1. α-Ti (space group P63/mmc): DFT (PBEsol) elastic Debye temperature 402.9 K; vs expt.: Debye temperature 420 K (hcp, determined near 4 K)
2. hawleyite (CdS), -2.4% biaxial strain in the (001) plane: DFT (PBEsol) volume 24 Å³ per atom; vs expt.: unstrained CdS (F-43m): volume 24.81 Å³/atom (diffraction)
3. AgCu2Sn (space group P-6m2, No. 187): PET-OMat-S (machine-learned potential) shear modulus (Hill average) 13.59 GPa, Young's modulus (Hill average) 38.60 GPa, elastic constant C11 90.63 GPa, elastic constant C12 80.76 GPa, elastic constant C13 66.13 GPa, elastic constant C33 121.6 GPa
4. BGaP2 (space group P-4m2, No. 115): PBEsol on HSE06 bands + SOC electron mobility at 300 K (mean over directions) 1198 cm²/(V s), electron mobility at 300 K (along c) 1804 cm²/(V s), hole mobility at 300 K (mean over directions) 644.9 cm²/(V s), hole mobility at 300 K (in the basal plane) 600.3 cm²/(V s)